First-principles data

Within HSE06 hybrid DFT, HfGeTe<sub>3</sub> (Pnma) is found to have a mean atomic volume of 33.8 Å³ per atom.

AgZn<sub>2</sub>InTe<sub>4</sub> (I-42m) was studied in r2SCAN meta-GGA, where its ΔE<sub>f</sub> equals -0.46 eV/atom.

The (001) surface of AgCd2InSe4 (I-42m) was studied in r²SCAN+rVV10, where its surface formation energy equals 0.54 J m-2.

Within RPBE, the (001) surface of Mn2FeGe3 (Cmmm) (slab: large) is found to have an E<sub>ads</sub>(H) from RPBE of -0.75 eV, an E<sub>ads</sub>(S) from RPBE of -1.77 eV and a RPBE adsorption energy of H relative to that of S of 1.02 eV.

The (101) surface of Ag4ZnGa (Pnma) was studied in RPBE, where its surface formation energy equals 0.62 J m-2.

Within r2SCAN meta-GGA, MgCdZn<sub>2</sub>Te<sub>4</sub> (I-42m) is found to have a shear modulus μ of 18 GPa and a Young's modulus of 48 GPa.

CdIn<sub>2</sub>GeN<sub>4</sub> (I-42m) was studied in r²SCAN+rVV10, where its crystal elongation from the Wulff construction equals 1, its degree of flatness of the equilibrium particle shape equals 1.114, its fraction of the Wulff shape covered by the predominant {hkl} family equals 34 %, its average surface energy of the equilibrium crystal shape equals 1.83 J m-2, its formation energy E<sub>f</sub> of 5 nm NPs equals 0.063 eV/atom and its sphericity of the Wulff shape equals 0.93.

Gd<sub>2</sub>Hg (I4/mmm) was studied in r²SCAN+rVV10, where its net magnetization equals 5.38 Bohr magnetons per atom.

defect chalcopyrite CdAl2Se4 (I-4) was studied in HSE06 hybrid DFT, where its calculated band-gap energy equals 3.14 eV. In experiments on it, the band gap is 3.08 eV (13 K, optical energy gap).

CaGeF<sub>6</sub> (R-3) was studied in r2SCAN meta-GGA, where its ΔE<sub>f</sub> equals -3.30 eV/atom.

Li<sub>4</sub>Ni<sub>3</sub>Ti<sub>5</sub>O<sub>16</sub> (Cm) was studied in r²SCAN+U+rVV10, where its mean atomic volume equals 9.8 Å³ per atom.

a (210)-oriented Sr<sub>2</sub>Bi<sub>3</sub> surface (Pnna) was studied in r2SCAN meta-GGA, where its work function Φ equals 3.42 eV.

Within r2SCAN meta-GGA, YSc2Si4 (Immm) is found to have a compression modulus of 104 GPa.

Within r²SCAN+rVV10, alpha-Hf<sub>2</sub>O(PO<sub>4</sub>)<sub>2</sub> is found to have a mean atomic volume of 12.8 Å³ per atom.

Hg2Mo2O7 (P-1) was studied in HSE06 hybrid DFT, where its net magnetization equals 0.00 Bohr magnetons per atom.

Within r2SCAN meta-GGA, Sc<sub>3</sub>Cu<sub>2</sub>Ga (P-3m1) is found to have a net magnetization of 0.00 Bohr magnetons per atom.

Within r2SCAN meta-GGA, Nb2Mn3Si (P63/mmc) (remark: the magnetic order is undecided) is found to have a maximum atomic magnetic moment μ<sub>max</sub> of 2.11 μ_B, a saturation magnetization of 0.00 T, a modulus of the electron spin polarization P(E<sub>F</sub>) of 0.00 % and an energy advantage of parallel spin alignment over the best alternative arrangement of -42 meV per magnetic atom.

Sr<sub>4</sub>ZrN<sub>4</sub> (P-1) was studied in derived from HSE06, and from the study of doping limits (r²SCAN, against HSE06's band edges), where its separation of the n-type and p-type Fermi-level pinning energies equals 1.94 eV.

Within r2SCAN meta-GGA, a (310)-oriented Al<sub>12</sub>Pb surface (I4/mmm) is found to have a surface formation energy of 0.84 J m-2.

ScIn<sub>3</sub>S<sub>6</sub> (Pm) was studied in r²SCAN+rVV10, where its mean atomic volume equals 23.8 Å³ per atom.

Within derived from a search for surface states (r²SCAN+rVV10), ZnGeAsP (Cc) (remark: may differ on a face or cut of like energy) is found to have a semilocal E<sub>g</sub>(surface)/E<sub>g</sub>(bulk) of 39 %.

Within r²SCAN+U, orthorhombic GdTiO<sub>3</sub> is found to have a net magnetization of 1.20 Bohr magnetons per atom. In experiments on it, the net moment is 1.2 μB/atom (by magnetometry, on a single crystal).

A neutral N monovacancy (V<sub>N</sub>) in Ti<sub>3</sub>ON (R3c) was studied in r2SCAN meta-GGA, where its total magnetic moment change ΔM upon vacancy formation equals 0.00 μ_B.

Within r2SCAN meta-GGA, a (10-14)-oriented Sc<sub>2</sub>SbTe surface (R-3m) is found to have a surface formation energy of 0.49 J m-2.